Calculations on Mg3STe2 (space group P-3m1) with optB88-vdW yield a me* of 0.25 m0. Calculations on orthorhombic Bi1 In1 Ni2 (space group Pmn2₁, no. 31) with DFT-PBEsol yield an electronic DOS in a window of about ±0.2 eV centered on the Fermi energy of 0.599 states/eV per atom. With DFT-r2SCAN, we obtain for tetragonal Al10 Ni3 Rh2 (space group P4/mmm, no. 123) (+3% biaxial strain in the (001) plane) an electronic DOS in a window of about ±0.4 eV centered on the Fermi energy of 0.366 states/eV per atom. With MACE-MPA-0 (machine-learned potential), we obtain for Pb2MgSe2Te (space group Immm) a formation energy from the elements of -0.66 eV per atom. With GLLB-SC, we obtain for 3R-MoS2 (space group R3m) (+0.75% shear strain between [0001] and [11-20]) a computed smallest direct gap of 2.079 eV. Calculations on WAsBr (space group P3m1) with DFT-PBEsol (remark: doubtful: it includes the strain energy of another functional's geometry) yield a ΔE vs. P63mc order of 134.5 meV/atom. With PET-MAD-S 1.6 (machine-learned potential), we obtain for monoclinic N2 Nb1 Ti1 (space group C2/m, no. 12) a cell volume per atom of 10.1 Å³/atom. Calculations on Ba2ZrTiO6 (space group P4/mmm) (-2.25% biaxial strain in the (001) plane, other dimensions held) with optB88-vdW yield a computed energy band gap of 2.30 eV. In the lab, unstrained Ba2ZrTiO6 (alloy, Pm-3m) shows a band gap of 3.3 eV (diffuse reflectance). With SCAN, we obtain for orthorhombic F12 Pb2 Ta1 Y1 (space group C222, no. 21) (remark: doubtful: it includes the strain energy of another functional's geometry) a formation energy from the elements of -3.35 eV per atom. With r²SCAN+SOC, we obtain for monoclinic Hf2 N6 V1 Zr3 (space group C2, no. 5) an electronic DOS in a window of about ±0.4 eV centered on the Fermi energy of 0.361 states/eV per atom. Calculations on TiSi4C5 (space group I-4m2) with PET-MAD-S 1.6 (machine-learned potential) yield a Voigt–Reuss–Hill shear modulus of 121.8 GPa, a Hill Young's modulus EH of 304.0 GPa, a c11 of 435.5 GPa, a c12 of 26.24 GPa, a c13 of 136.1 GPa and a c33 of 341.4 GPa. Calculations on Al6As (space group R-3m) with DFT-PBE yield an electronic DOS in a window of about ±0.4 eV centered on the Fermi energy of 0.360 states/eV per atom.